DFT results

## Ca₂OSiY in Pnma, no. 62
r2SCAN meta-GGA results
volume per atom: 20.4 Å3/atom

## ordered SnTe₀.₂₅Se₁.₇₅ in R3m, no. 160
r2SCAN meta-GGA results
volume per atom: 28.2 Å3/atom

## AlBeCrSe₄ in Imma, no. 74
GGA-PBEsol results
volume per atom: 18.8 Å3/atom

## Ge₅N₄Sr₇ in P2₁/m, no. 11
r2SCAN+rVV10 results
volume per atom: 22.9 Å3/atom

## As₃Ca₃Y₂ in P6₃/mcm, no. 193
r2SCAN meta-GGA results
volume per atom: 25.4 Å3/atom

## NaSc2O3 in P-3m1
r2SCAN meta-GGA results
volume per atom: 11.4 Å3/atom

## lithium metaantimonate in Pnna, no. 52
r2SCAN meta-GGA results
volume per atom: 10.8 Å3/atom
experiment: volume = 10.78 Å³/atom (diffraction)

## nickel(II) stannate in R3c, no. 161
r2SCAN+U results
volume per atom: 11.0 Å3/atom

## strontium gallate in Pmmn, no. 59
PBE0 results
volume per atom: 12.6 Å3/atom
experiment: SrGa2O4 (P21/c): volume = 14.42 Å³/atom (diffraction)

## AuCu₄Tb in F4̄3m, no. 216
r2SCAN meta-GGA results
volume per atom: 14.7 Å3/atom

## BiO₃Y in R3c, no. 161
HSE06 hybrid DFT results
volume per atom: 16.4 Å3/atom

## kamiokite (Fe₂Mo₃O₈)
r2SCAN+U results
volume per atom: 11.3 Å3/atom
experiment: volume = 11.20 Å³/atom (diffraction)

## Al₂O₇Si₂ in Fdd2, no. 43
r2SCAN meta-GGA results
volume per atom: 10.3 Å3/atom

## Al₂LiTi in I4/mmm, no. 139
r2SCAN meta-GGA results
volume per atom: 15.9 Å3/atom

## Mo₄O₁₃Tl₂ in R3, no. 146
r2SCAN+U results
volume per atom: 16.8 Å3/atom

## Nb6PtPb in Pm-3
r2SCAN meta-GGA results
volume per atom: 18.2 Å3/atom